First-principles data

| Crystal | Symmetry | System | experimental value | Functional | Calculated band-gap energy [eV] |
|---|---|---|---|---|---|
| Li2SbNbO6 | R-3 | +1.5% uniaxial strain along [0001] | - | GW (G0W0@PBE) | 4.40 |
| Ge4SSe3 | Pm | -1% biaxial strain in the (001) plane | GeS0.25Se0.75 (alloy, Pnma): band gap 1.27 eV (nanostructure, diffuse reflectance) | LDA | 0.50 |